| Formula | Space group | System | Method | Remark | Result | measured |
|---|---|---|---|---|---|---|
| SnCdS2 | P-3m1 | on the lattice of SnHgS2 | TM | - | near-Fermi-level density of states (DOS, window half-width ≈ 0.2 eV) 0.200 states/eV per atom; avg. Fermi velocity vF 4.423 10⁵ m/s | - |
| Sr₂MnZnO₂Se₂ | Cm | with the lattice vectors of Sr₂MnZnO₂S₂ | r2SCAN+rVV10 | - | theoretical band gap 2.1 eV | - |
| NaBiSeTe | R3m | - | PET-MAD-S 1.6+D3(BJ) (machine-learned potential) | - | mean atomic volume 29 Å³ per atom | - |
| CaGaAlS₄ | Cmcm | - | DFT (LDA) | doubtful | mh* (harmonic average over directions) 1.342 m0 | - |
| RbScO2 | P63/mmc | at 1.5 GPa | PET-OMAD-S (machine-learned potential) | without LO-TO splitting | ω_max(Γ) 601 cm⁻¹ | - |
| ordered In₀.₇₅Ga₀.₂₅Se | R3m | (0001)-plane biaxial strain: +3% | r2SCAN+D3(BJ)-ATM | - | E(ε) − E(0) 13.43 meV/atom; average in-plane stress (tensile positive) 2.407 GPa | - |
| CaZn2As2 | P-3m1 | -1% biaxial strain in the (0001) plane | DFT (LDA) | - | theoretical min. direct gap 0.542 eV | - |
| L10 PdCu | P4/mmm | - | DFT-r2SCAN | - | G_Hill 49.89 GPa; Hill Young's modulus EH 136.6 GPa; relative energy E_rel vs. the CsCl-type polymorph 0.34 meV/atom; isotropic Poisson ratio (VRH) 0.369 | - |
| Fe₂Rh₄SnPb | Cmmm | - | DFT-PBEsol | - | mean atomic volume 15 Å³ per atom | - |
| MgZn2Se3 | Cm | - | DFT-PBEsol | - | E_f -0.8 eV/atom | - |
| ZrSi2 | Cmmm | - | DFT (LDA) | - | near-Fermi-level density of states (DOS, window half-width ≈ 0.2 eV) 0.331 states/eV per atom | - |
| ordered CdSe₀.₆Te₀.₄ | Imm2 | (010)-plane biaxial strain: -0.8% | DD-r2SCANH+SOC | - | theoretical min. direct gap 1.445 eV | CdSe0.6Te0.4 (hexagonal, P63mc): band gap = 1.55 eV (film, optical absorption) |
| Tl4SbAsBi2 | I-4 | - | N12 | - | near-Fermi-level density of states (DOS, window half-width ≈ 0.2 eV) 0.203 states/eV per atom | - |
| In₃Ga₂Al₂P₇ | I-4m2 | with the lattice vectors of In₃Ga₂Al₂As₇ | PET-OMAD-S (machine-learned potential) | - | minimum optical phonon frequency ω_min at the Γ point (imaginary modes negative) 46.46 cm⁻¹ | - |
| ordered In₀.₅Ga₀.₅Pd | Cmcm | - | DFT-HSE06 | - | mean atomic volume 16 Å³ per atom | - |
| ScInO₃ | Pmn2₁ | - | vdW-DF2 | - | me* 0.30 m0 | - |
| Mg₂HfS₃O | Cm | - | DFT-HSE06 | - | mean atomic volume 21 Å³ per atom | - |
| ordered Cs₀.₂K₀.₂Rb₀.₆F | Cm | - | DFT-PBEsol | - | E_f -2.7 eV/atom | - |
| IrPt₃ | P4/mmm | - | PBEsol+SOC | - | theoretical band gap 0.0 eV | - |
| WPd₃Cu₂ | P4/mmm | - | DFT-PBEsol | without LO-TO splitting | ω_max(Γ) 240 cm⁻¹ | - |
| Cu2ZnGeS3Te | Cm | - | N12 | - | mh* (harmonic average over directions) 0.293 m0; G_Hill 32.14 GPa; Hill Young's modulus EH 83.80 GPa; isotropic Poisson ratio (VRH) 0.303; longitudinal acoustic velocity (polycrystalline average) 4.755 km s⁻¹ | - |
| RbHgAuS₂ | Cmme | - | r2SCAN+SOC | - | me* 0.47 m0 | - |
| Zr₆Al₂GaC₃ | C2/m | - | PET-OMAD-S (machine-learned potential) | - | G_Hill 74.21 GPa; Hill Young's modulus EH 182.9 GPa; highest Γ-point phonon frequency of the simulation cell 598.3 cm⁻¹; Zr₂GaC–Zr₂AlC mixing energy (R-3m endmembers as reference) 4.610 meV/atom; isotropic Poisson ratio (VRH) 0.232; longitudinal acoustic velocity (polycrystalline average) 6.035 km s⁻¹ | - |
| Bi₆WO₁₂ | R-3 | +4.5% shear deformation between [1-100] and [11-20] | r2SCAN+D3(BJ) | - | mean clamped-ion dielectric constant 6.027; directionally averaged long-wavelength refractive index 2.455 | - |